| compound | symmetry | case | functional | remark | result | lab value |
|---|---|---|---|---|---|---|
| magnesium silicide | Fm-3m | - | DFT (PBE) | - | B0 54 GPa | bulk modulus 55 GPa |
| Pb4Nb2O9 | P-3m1 | - | DFT (r2SCAN) | - | CBM effective mass 0.54 m_e | - |
| HfVTi2O8 | Cmm2 | -1% biaxial strain parallel to (100) | PET-OMat-S (machine-learned potential) | - | strain energy 3.696 meV atom⁻¹; average in-plane stress (tensile positive) -5.484 GPa | - |
| AlAg | R-3m | - | DFT (LDA) | without LO-TO splitting | maximum zone-center phonon frequency (no LO-TO splitting) 282 cm-1 | - |
| β′-MgAg | - | pressurized to 8 GPa | PBE+D3 | - | density of states within about 0.2 eV of the Fermi energy 0.261 states/eV per atom; avg. Fermi velocity vF 13.82 10⁵ m/s | - |
| gold | - | - | EAM (force field) | - | GH 27.54 GPa; VRH Young's modulus 78.33 GPa; elastic constant C11 186.6 GPa; elastic constant C12 157.5 GPa; elastic constant C44 42.22 GPa; ν (Hill average) 0.422 | shear modulus 28 GPa (fcc, polycrystal), Young's modulus 80 GPa (fcc, 293 K), C11 186 GPa (fcc), C12 163.8 GPa (single crystal), C44 40 GPa (single crystal), Poisson's ratio 0.4 (298 K) |
| pyrite-type CdSe2 | - | - | PET-OMat-S (machine-learned potential) | - | volume 26 A^3/atom | - |
| ordered Ge0.25Si0.75O2 | C2 | +2% biaxial strain parallel to (100) | DFT (LDA) | - | strain energy 1.045 meV atom⁻¹; average in-plane stress (tensile positive) 0.759 GPa | - |